Simulation summary

formula; symmetry; system; observed; functional; remark; result
arsenopyrite FeAsS; -; biaxially strained by -4.5% in the (100) plane; unstrained FeAsS (P21/c): band gap 0.78 eV; r2SCAN; doubtful; calculated E_g 0.80 eV
Au7Cu3; C2; -3% biaxial strain in the (100) plane; -; EAM (force field); -; "total energy per atom referenced to zero strain 13.24 meV/atom; direction-averaged in-plane stress σ_ip (positive for tension) -4.868 GPa"
SrCd2As2; P-3m1; with the lattice vectors of SrCd2P2; -; HSE06; -; calculated lowest direct band-gap energy E_dir 1.281 eV
anticotunnite Cs2S; -; -; density 4.19 g/cm³ (direct density measurement), a = 8.571, b = 5.383, c = 10.385 Å (diffraction, on the paper's own axes); PBEsol; -; "calculated density 4.258 g/cm3; average nearest-neighbor distance 3.388 Å; a 8.522 Å; lattice constant b 5.294 Å; lattice constant c 10.30 Å; mean first-shell distance at the Cs site 3.447 Å"